Calculations on NbMoN2 (P-3m1, #164) with PET-OMAD-S (machine-learned potential) yield a lowest zone-centre optic mode frequency (negative when imaginary) of 177.2 cm-1. Calculations on Sn4ZnSe5 (I4/mmm, #139) with DFT (LDA) yield a density of states within about 0.2 eV of the Fermi energy of 0.100 states/eV per atom. With rev-vdW-DF2, we obtain for CuIn4GaS8 (F-43m, #216) (+1% (111) biaxial strain) a calculated VBM–CBM gap of 0.0 eV. With AM05, we obtain for La3YO6 (P3m1, #156) a calculated VBM–CBM gap of 3.9 eV. With DFT (r2SCAN), we obtain for Ca2TiMoO6 (P4/mmm, #123) (same cell size and shape as Ca2TiMnO6) a Fermi-level density of states of 0.229 states/eV per atom. With revTPSS, we obtain for rock-salt rubidium bromide (Fm-3m, #225) (under 1 GPa pressure) a mean atomic volume of 40 A^3/atom. In the lab, RbBr (Fm-3m) at ambient pressure shows a volume of 40.65 Å³/atom (diffraction). Calculations on Bi3Se4 (R-3m) with PBE+D3(BJ) yield an a-axis length of 4.324 angstrom, a lattice constant c of 36.71 angstrom, a density ρ of 7.900 g/cm³, a mean nearest-neighbour (NN) spacing of 2.913 angstrom, a minimum distance from Se to its nearest neighbors of 2.867 angstrom and a maximum first-shell Se–neighbour separation r_max of 3.147 angstrom. In experiments on Bi3Se4 (R-3m), a = 4.29, c = 41.1 Å. Calculations on Ag2Bi (R-3m, #166) (same cell size and shape as Ag2In) with DFT (r2SCAN) yield a density of states within about 0.2 eV of the Fermi energy of 0.278 states/eV per atom and an average Fermi velocity of 12.52 10⁵ m/s. Calculations on magnesium titanate (P4mm, #99) with GW (G₀W₀@LDA) yield a calculated VBM–CBM gap of 4.8 eV. Experiment gives MgTiO3 (R-3) a band gap of 3.7 eV (298 K). With DFT (r2SCAN), we obtain for tetragonal Ruddlesden-Popper Sr3Hf2O7 (I4/mmm, #139) (+1.6% (001) biaxial strain) an electron band mass of 0.53 mₑ. Calculations on W3MoS8 (P-6m2, #187) (ε_[1-100] = +0.5%, uniaxial) with hybrid DFT (HSE06) yield a calculated VBM–CBM gap of 1.4 eV. When Mo0.25W0.75S2 (alloy, P63/mmc) is measured, the band gap is 2.27 eV (1 layer, 300 K, scanning tunnelling spectroscopy). Calculations on CrMnV2O7 (C2, #5) with DFT (LDA) yield a density of states within about 0.4 eV of the Fermi energy of 0.289 states/eV per atom, a degree of spin polarisation around EF of 65.49 % and a largest atomic spin magnetic moment of 4.127 μ_B. Calculations on RbScTi2O6 (I-42m, #121) (under 10 GPa pressure) with DFT (PBEsol) yield a mean atomic volume of 11 A^3/atom. With HSE06@PBE, we obtain for Sn2SSe3 (P3m1, #156) (+2% (0001) biaxial strain) a calculated minimum direct band gap of 1.157 eV. With DFT (PBEsol), we obtain for Hf3Zn (Pmm2, #25) (same cell size and shape as Ta3Zn) a density of states within about 0.2 eV of the Fermi energy of 0.760 states/eV per atom. With PET-MAD-S 1.6 (machine-learned potential), we obtain for Ni2GaSb (Pmn21, #31) (+1.2% (001) biaxial strain) a strain energy per atom of 1.430 meV/atom and an average in-plane stress (tensile positive) of 1.228 GPa.